Ta$_8$Nb$_2$Pd (space group C2/m, no. 12), uniaxial strain ∥ [010]: +1.6% by LDA (VWN) -> calculated energy band gap 0.0 eV
ordered Hf$_{0.75}$Zr$_{0.25}$S$_2$ (space group R$\bar{3}$m, no. 166), uniaxial strain ∥ [1$\bar{1}$00]: +2.4% by rev-vdW-DF2 -> electron effective mass m* 0.45 m0
Mg$_2$Fe$_{10}$As$_3$P (space group C2, no. 5) by DFT-PBEsol -> theoretical density 7.086 g/cm3, ⟨d$_{NN}$⟩ 2.356 Å, lattice parameter along the a axis 7.435 Å, length of lattice vector b 9.638 Å, c 6.210 Å, lattice angle β of the conventional cell 114.7 deg
InCr$_4$NiSe$_8$ (space group F$\bar{4}$3m, no. 216), uniaxial strain ∥ [001]: +1.5% by DFT (r2SCAN) (remark: doubtful: the run may have ended in a false, metastable or unconverged electronic or spin state) -> average DOS within approximately ±0.4 eV of the Fermi level 0.277 states/eV per atom, total energy per atom referenced to zero strain -1.190 meV atom⁻¹
Zr$_2$PtS$_6$ (space group P$\bar{3}$1m, no. 162), +2% (0001) biaxial strain by HSE06+D3 -> V/N 23 Å3/atom
Ir$_3$CuAl$_6$ (space group P3m1, no. 156) by MACE-MPA-0 (machine-learned potential) -> min. optical phonon freq. at Γ (imag. as negative) 65.85 1/cm
As$_2$Se$_3$ (space group P$\bar{3}$m1, no. 164) by DFT (LDA) -> calculated energy band gap 0.3 eV [experiment: As2Se3 (amorphous): optical gap = 1.76 eV (298 K, Tauc gap)]
HfZrMo$_4$O$_{16}$ (space group C2, no. 5), +0.5% (001) biaxial strain by DFT-PBEsol -> V/N 13 Å3/atom
ordered K$_{0.4}$Na$_{0.6}$Br (space group C2/m, no. 12) by DFT (r2SCAN) -> heat of formation -1.9 eV atom⁻¹
La$_4$IrO$_7$ (space group C2/m, no. 12), under 2 GPa pressure by vdW-DF-cx -> V/N 15 Å3/atom
Ba$_5$SnS$_6$ (space group C2/m, no. 12), +3% (100) biaxial strain by DFT (r2SCAN) -> calculated energy band gap 2.3 eV
vacancy-ordered double perovskite Cs$_2$TeCl$_6$ by DFT-PBEsol -> V/N 32 Å3/atom [experiment: volume = 31.65 Å³/atom (diffraction)]
Ti2Co3Rh3 (space group R-3m) by DFT (r2SCAN) -> heat of formation -0.3 eV atom⁻¹
YSc$_2$GaN$_4$ (space group P1, no. 1), P1 configuration, 50% heteroatomic pairs by DFT-PBEsol (remark: doubtful: it relaxed to a cell whose proportions differ from the given one's by over 8%) -> energy measured from that of the Cm ordering with an unlike-pair fraction of 54% 11.76 meV atom⁻¹
C$_{38}$H$_{22}$ (space group P2$_1$/c, no. 14), under 1 GPa pressure by r²SCAN+D3(BJ) -> V/N 9 Å3/atom [experiment: C38H22 (P21/c) at ambient pressure: volume = 10.64 Å³/atom (173 K, diffraction)]
TiBr$_2$Cl (space group Amm2, no. 38), +1% (100) biaxial strain by HSE06+D3 -> lattice parameter along the a axis 5.874 Å, length of lattice vector b 11.56 Å, c 6.823 Å, theoretical density 3.487 g/cm3, ⟨d$_{NN}$⟩ 2.465 Å, minimum first-shell distance around Br 2.504 Å